{"compound": "AgCu2Sn", "space_group": "P-6m2", "system": "-1.6% biaxial strain in the (0001) plane", "method": "DFT (LDA)", "density of states within about 0.2 eV of the Fermi level [states/eV per atom]": 0.431, "mean Fermi velocity [10⁵ m/s]": 9.338, "energy relative to the unstrained cell [meV/atom]": 4.551, "mean in-plane stress, positive in tension [GPa]": -2.679}
{"compound": "HfWN2", "space_group": "P4/mmm", "method": "DFT (PBE)", "density of states within about 0.2 eV of the Fermi level [states/eV per atom]": 0.505, "mean Fermi velocity [10⁵ m/s]": 6.117}
{"compound": "ZrNbC", "space_group": "P2/m", "system": "on the lattice of TaNbC", "method": "DFT (LDA)", "density of states within about 0.2 eV of the Fermi level [states/eV per atom]": 0.694}
{"compound": "Hf2RuNi", "space_group": "P4/mmm", "system": "+2% biaxial strain in the (001) plane, other dimensions held", "method": "DFT (r2SCAN)", "density of states within about 0.2 eV of the Fermi level [states/eV per atom]": 0.672}
{"compound": "rock-salt HfN", "method": "DFT (LDA)", "density of states within about 0.2 eV of the Fermi level [states/eV per atom]": 0.292, "mean Fermi velocity [10⁵ m/s]": 11.30, "shear modulus (Hill average) [GPa]": 176.6, "Young's modulus (Hill average) [GPa]": 445.5, "elastic constant C11 [GPa]": 692.5, "elastic constant C12 [GPa]": 119.6, "experimental value": "shear modulus 202 GPa (cubic), Young's modulus 464 GPa (NaCl type), C11 679 GPa (rock salt), C12 119 GPa (295 K, neutron scattering)"}
{"compound": "AgSbTeSe", "space_group": "R3m", "method": "DFT (PBEsol)", "remark": "doubtful", "density of states within about 0.2 eV of the Fermi level [states/eV per atom]": 0.184}
{"compound": "Fe2PtNi5", "space_group": "Pmmm", "method": "DFT (PBE)", "density of states within about 0.2 eV of the Fermi level [states/eV per atom]": 0.817, "spin polarisation near the Fermi level [%]": -58.78, "largest spin moment on one atom [μB]": 2.967}
{"compound": "CoCu3Al4", "space_group": "P3m1", "method": "DFT (PBEsol)", "density of states within about 0.2 eV of the Fermi level [states/eV per atom]": 0.541, "spin polarisation near the Fermi level [%]": -23.40, "largest spin moment on one atom [μB]": 0.951}
{"compound": "CdSiSe2", "space_group": "P-6m2", "system": "-3% uniaxial strain along [0001], other dimensions held", "method": "DFT (LDA)", "remark": "doubtful", "density of states within about 0.2 eV of the Fermi level [states/eV per atom]": 0.329}
{"compound": "Cu3S2Se", "space_group": "P3m1", "system": "at 3 GPa", "method": "vdW-DF", "density of states within about 0.2 eV of the Fermi level [states/eV per atom]": 0.908}
{"compound": "Au2PdIn", "space_group": "P4/mmm", "system": "-3% biaxial strain in the (001) plane, other dimensions held", "method": "PW91", "density of states within about 0.2 eV of the Fermi level [states/eV per atom]": 0.400, "mean Fermi velocity [10⁵ m/s]": 7.410}
{"compound": "Ba2BiTaO6", "space_group": "P4/mmm", "method": "revPBE", "density of states within about 0.2 eV of the Fermi level [states/eV per atom]": 0.092}
{"compound": "Pb2HfRuO6", "space_group": "Fm-3m", "system": "+0.75% uniaxial strain along [110]", "method": "DFT (PBEsol)", "density of states within about 0.2 eV of the Fermi level [states/eV per atom]": 0.303, "spin polarisation near the Fermi level [%]": -77.43, "largest spin moment on one atom [μB]": 1.358, "energy relative to the unstrained cell [meV/atom]": 0.380, "uniaxial stress, positive in tension [GPa]": 1.407}
{"compound": "Mn2PI", "space_group": "P3m1", "method": "DFT (LDA)", "remark": "not the ground state", "density of states within about 0.2 eV of the Fermi level [states/eV per atom]": 1.226, "mean Fermi velocity [10⁵ m/s]": 1.463, "spin polarisation near the Fermi level [%]": -61.66, "largest spin moment on one atom [μB]": 3.940}
{"compound": "Ir5Ni", "space_group": "P-6m2", "method": "TPSS", "density of states within about 0.2 eV of the Fermi level [states/eV per atom]": 1.310}
{"compound": "Sr2NbHfO6", "space_group": "P4/mmm", "method": "TPSS", "density of states within about 0.2 eV of the Fermi level [states/eV per atom]": 0.226}
{"compound": "1T-TiSe2", "method": "LDA+SOC", "density of states within about 0.2 eV of the Fermi level [states/eV per atom]": 0.330, "mean Fermi velocity [10⁵ m/s]": 4.143}
{"compound": "β-tin Si", "system": "+2% biaxial strain in the (001) plane", "method": "GFN1-xTB (tight binding)", "density of states within about 0.2 eV of the Fermi level [states/eV per atom]": 0.538, "mean Fermi velocity [10⁵ m/s]": 8.089, "energy relative to the unstrained cell [meV/atom]": 4.065, "mean in-plane stress, positive in tension [GPa]": 2.042}
{"compound": "Pb2RuSnO6", "space_group": "P4/mmm", "method": "DFT (r2SCAN)", "density of states within about 0.2 eV of the Fermi level [states/eV per atom]": 0.216, "spin polarisation near the Fermi level [%]": -89.26, "largest spin moment on one atom [μB]": 1.143}
{"compound": "NiSi", "space_group": "Pmmn", "system": "+1.2% biaxial strain in the (001) plane", "method": "DFT (PBE)", "density of states within about 0.2 eV of the Fermi level [states/eV per atom]": 0.294, "mean Fermi velocity [10⁵ m/s]": 5.663, "energy relative to the unstrained cell [meV/atom]": 3.060, "mean in-plane stress, positive in tension [GPa]": 3.610}
{"compound": "InBiNF", "space_group": "P3m1", "method": "vdW-DF-cx", "density of states within about 0.2 eV of the Fermi level [states/eV per atom]": 0.178, "mean Fermi velocity [10⁵ m/s]": 10.37}
{"compound": "TiH2", "space_group": "Fm-3m", "system": "on the lattice of ZrH2", "method": "rSCAN", "density of states within about 0.2 eV of the Fermi level [states/eV per atom]": 0.718, "mean Fermi velocity [10⁵ m/s]": 1.675}
{"compound": "Hf2NTe", "space_group": "Pmm2", "method": "DFT (PBE)", "density of states within about 0.2 eV of the Fermi level [states/eV per atom]": 0.478, "mean Fermi velocity [10⁵ m/s]": 3.645}
{"compound": "TaNb4C5", "space_group": "Amm2", "method": "rSCAN", "density of states within about 0.2 eV of the Fermi level [states/eV per atom]": 0.802}
{"compound": "LaB6", "space_group": "Pm-3m", "system": "-0.75% uniaxial strain along [001]", "method": "DFT (r2SCAN)", "density of states within about 0.2 eV of the Fermi level [states/eV per atom]": 0.122, "energy relative to the unstrained cell [meV/atom]": 0.931, "uniaxial stress, positive in tension [GPa]": -3.740}
{"compound": "MoNi2Sn", "space_group": "Fm-3m", "method": "DFT (PBEsol)", "density of states within about 0.2 eV of the Fermi level [states/eV per atom]": 1.102, "mean Fermi velocity [10⁵ m/s]": 2.287, "spin polarisation near the Fermi level [%]": 33.92, "largest spin moment on one atom [μB]": 0.746}
{"compound": "RuPBr", "space_group": "P-6m2", "system": "at 0.5 GPa", "method": "rVV10", "density of states within about 0.2 eV of the Fermi level [states/eV per atom]": 0.613, "spin polarisation near the Fermi level [%]": 8.84, "largest spin moment on one atom [μB]": 2.791}
{"compound": "MoReS4", "space_group": "P-6m2", "method": "rev-vdW-DF2", "density of states within about 0.2 eV of the Fermi level [states/eV per atom]": 0.591, "spin polarisation near the Fermi level [%]": 8.94, "largest spin moment on one atom [μB]": 0.240}
{"compound": "CdPbAs2", "space_group": "P-4m2", "method": "DFT (PBEsol)", "remark": "doubtful", "density of states within about 0.2 eV of the Fermi level [states/eV per atom]": 0.144}
{"compound": "TiMoS2Te2", "space_group": "P-6m2", "method": "DFT (LDA)", "density of states within about 0.2 eV of the Fermi level [states/eV per atom]": 0.656, "largest spin moment on one atom [μB]": 0.000}
{"compound": "CoAgSi2", "space_group": "Pmn21", "system": "at 6 GPa", "method": "DFT (LDA)", "density of states within about 0.2 eV of the Fermi level [states/eV per atom]": 0.383}
{"compound": "NiSc", "space_group": "Pm-3m", "method": "DFT (r2SCAN)", "density of states within about 0.2 eV of the Fermi level [states/eV per atom]": 0.620, "mean Fermi velocity [10⁵ m/s]": 6.514}